MnCu2 in P-3m1
functional: DFT (LDA)
atomic volume: 10.6 Å³ per atom

Co2Cu in I4/mmm
functional: MEAM (force field)
atomic volume: 11.4 Å³ per atom

La2CoNi in R3m
functional: PET-OMat-S (machine-learned potential)
atomic volume: 25.8 Å³ per atom

InGaAl2O6 in R3
functional: SevenNet-l3i5 (machine-learned potential)
atomic volume: 10.0 Å³ per atom

beta-tin Si
functional: SCC-DFTB (tight binding)
atomic volume: 16.6 Å³ per atom
experiment: Si (Fd-3m): volume = 20.02 Å³/atom (diffraction)

Li3PSeS3 in Cm
functional: PET-OMat-S+D3(BJ) (machine-learned potential)
atomic volume: 19.3 Å³ per atom

LiSbTiSnO6 in R3
functional: LDA+U
atomic volume: 11.5 Å³ per atom

C54 TiSi2 in Fddd
functional: DFT-PBEsol
atomic volume: 13.8 Å³ per atom
experiment: volume = 14.14 Å³/atom (diffraction)

LiAg3 in Fmmm
functional: DFT-PBE
atomic volume: 17.2 Å³ per atom

ordered HgS0.5Te0.5 in R3m
functional: DFT-PBEsol
atomic volume: 30.0 Å³ per atom

ordered Sn0.5Ge0.25Si0.25 in R3m
functional: MACE-MPA-0 (machine-learned potential)
atomic volume: 28.3 Å³ per atom

HfZrO4 in I41/a
functional: DFT-PBE
atomic volume: 11.5 Å³ per atom

YScAl4N6 in Cm
functional: DFT-r2SCAN
atomic volume: 12.0 Å³ per atom

TiWC2 in R-3m
functional: DFT-PBE
atomic volume: 10.3 Å³ per atom

ordered In0.625Ga0.125Al0.25P in Fmm2
functional: DFT-PBEsol
atomic volume: 23.3 Å³ per atom

ordered CdTe0.75Se0.25 in P-43m
functional: PBE+D3(BJ)
atomic volume: 33.5 Å³ per atom